{"compound": "Ti2GaSn", "space_group": "I-4m2", "method": "DFT-HSE06", "remark": "without LO-TO splitting", "ω_max(Γ) [1/cm]": 305}
{"compound": "K3AlP2", "space_group": "Ibam", "system": "+2.4% biaxial strain in the (001) plane, other dimensions held", "method": "DFT-r2SCAN", "remark": "without LO-TO splitting", "ω_max(Γ) [1/cm]": 361}
{"compound": "NaNiO2", "space_group": "P21/c", "system": "+3% shear strain between [100] and [010]", "method": "DFT-r2SCAN", "remark": "without LO-TO splitting", "ω_max(Γ) [1/cm]": 585}
{"compound": "L12 Au3Cu", "method": "DFT-r2SCAN", "remark": "without LO-TO splitting", "ω_max(Γ) [1/cm]": 156}
{"compound": "Be2PbZnTe4", "space_group": "P3m1", "system": "on the lattice of Be2HgZnTe4", "method": "PBEsol+U", "remark": "without LO-TO splitting", "ω_max(Γ) [1/cm]": 482}
{"compound": "In4BiSb3", "space_group": "P-43m", "system": "+0.8% uniaxial strain along [001]", "method": "MACE-MPA-0 (machine-learned potential)", "remark": "without LO-TO splitting", "ω_max(Γ) [1/cm]": 168}
{"compound": "PbSnSSe", "space_group": "R-3m", "system": "-2% biaxial strain in the (0001) plane", "method": "DFT-r2SCAN", "remark": "without LO-TO splitting", "ω_max(Γ) [1/cm]": 231}
{"compound": "In5AlAs2Sb4", "space_group": "P3m1", "system": "+2% biaxial strain in the (0001) plane", "method": "DFT-PBEsol", "remark": "without LO-TO splitting", "ω_max(Γ) [1/cm]": 332}
{"compound": "SnS2", "space_group": "P21/c", "method": "rVV10", "remark": "without LO-TO splitting", "ω_max(Γ) [1/cm]": 353, "measured": "SnS2 (P-3m1): highest zone-centre phonon = 339 cm⁻¹ (single crystal, room-temperature far-infrared reflectivity)"}
{"compound": "Cu5Ge", "space_group": "R32", "method": "PET-OMat-S (machine-learned potential)", "remark": "without LO-TO splitting", "ω_max(Γ) [1/cm]": 241}
{"compound": "fluorite-type SrCl2", "space_group": "Fm-3m", "system": "-2.4% uniaxial strain along [110], other dimensions held", "method": "rVV10", "remark": "without LO-TO splitting", "ω_max(Γ) [1/cm]": 196}
{"compound": "Pt6SnPb5", "space_group": "R32", "method": "DFT-PBEsol", "remark": "without LO-TO splitting", "ω_max(Γ) [1/cm]": 173}
{"compound": "CdHgVO4", "space_group": "Cm", "method": "DFT-r2SCAN", "remark": "without LO-TO splitting", "ω_max(Γ) [1/cm]": 848}
{"compound": "TaHfMo2P4", "space_group": "Pmm2", "method": "DFT-PBEsol", "remark": "without LO-TO splitting", "ω_max(Γ) [1/cm]": 427}
{"compound": "SrSnP2O8", "space_group": "C2/m", "method": "DFT-r2SCAN", "remark": "without LO-TO splitting", "ω_max(Γ) [1/cm]": 1203}
{"compound": "TaNb2Rh3", "space_group": "P4/mmm", "method": "DFT-PBEsol", "remark": "without LO-TO splitting", "ω_max(Γ) [1/cm]": 219}
{"compound": "ordered In0.5Ga0.5N", "space_group": "R3m", "method": "DFT-PBEsol", "remark": "without LO-TO splitting", "ω_max(Γ) [1/cm]": 682}
{"compound": "AgGa3As2Te2", "space_group": "P-4m2", "method": "DFT-HSE06", "remark": "without LO-TO splitting", "ω_max(Γ) [1/cm]": 262}
{"compound": "Al2Ti4O11", "space_group": "P-1", "method": "r2SCAN+D3(BJ)", "remark": "without LO-TO splitting", "ω_max(Γ) [1/cm]": 982}
{"compound": "MgZn2S2Te", "space_group": "Imm2", "system": "-0.8% uniaxial strain along [100]", "method": "DFT-PBEsol", "remark": "without LO-TO splitting", "ω_max(Γ) [1/cm]": 345}
{"compound": "fluorite-type PtAl2", "system": "-2.4% uniaxial strain along [111]", "method": "MEAM (force field)", "remark": "without LO-TO splitting", "ω_max(Γ) [1/cm]": 420}
{"compound": "Ba2CaZn3O3S3", "space_group": "R3", "system": "-1.5% biaxial strain in the (0001) plane", "method": "DFT-r2SCAN", "remark": "without LO-TO splitting", "ω_max(Γ) [1/cm]": 549}
{"compound": "Zr2Pt2GaSb", "space_group": "I-42d", "system": "at 2 GPa", "method": "PET-MAD-S 1.6 (machine-learned potential)", "remark": "without LO-TO splitting", "ω_max(Γ) [1/cm]": 230}
{"compound": "HfV3P2", "space_group": "I4mm", "system": "-1.5% biaxial strain in the (110) plane", "method": "DFT-PBEsol", "remark": "without LO-TO splitting", "ω_max(Γ) [1/cm]": 445}